Experimentally, LiTaO3 (R3c) has a band gap of 4.8 eV (powder, UV-vis diffuse reflectance). We ran MGGAC on LiTaO3 (space group Cmmm) and found that its calculated electronic band gap is 2.98 eV.
When Si2Te (space group Cmcm) is calculated with HSE, the calculated electronic band gap is 0.00 eV.
When CoPdSi (space group F-43m) is calculated with GGA-PBEsol (remark: without LO-TO splitting), the maximum zone-center phonon frequency (no LO-TO splitting) is 378 cm-1.
We ran PET-MAD-S 1.6 (machine-learned potential) on Ti4BN3 (space group Pm-3m) and found that its bulk modulus K is 252 GPa.
When LiSc2AuO2Te2 (space group P-4m2) is calculated with MACE-MPA-0 (machine-learned potential), the lowest zone-centre optic mode frequency (negative when imaginary) is 30.17 cm-1.
When CsRb2InCl4 (space group P2/m) is calculated with vdW-DF-cx (remark: doubtful), the direction-averaged hole mass mh (harmonic mean) is 2.202 m_e.
When Sr2CaSnTe3Se (space group Pm) is calculated with HSE, the calculated electronic band gap is 2.34 eV.
We ran r²SCAN on V5Ni (space group P2/m) ((001) in-plane biaxial strain of +1%) and found that its lowest zone-centre optic mode frequency (negative when imaginary) is 141.2 cm-1.
Experiment gives S (Fddd) a volume of 25.78 Å³/atom (diffraction). We ran DFT-LDA on S (space group C222_1) (remark: doubtful: it relaxed to a cell whose proportions differ from the given one's by over 8%) and found that its volume is 21.7 Å³/atom.
When WGe2 (space group P6222) is calculated with HSE, the ω_max(Γ) of the simulation cell is 261.4 cm-1.
When Ti6Mn4FeRu (space group I4/mmm) is calculated with r²SCAN (remark: doubtful), the magnetic moment is 0.29 μB per atom.
When RbLiSe (space group P-6m2) is calculated with AM05, the formation energy is -1.09 eV/atom.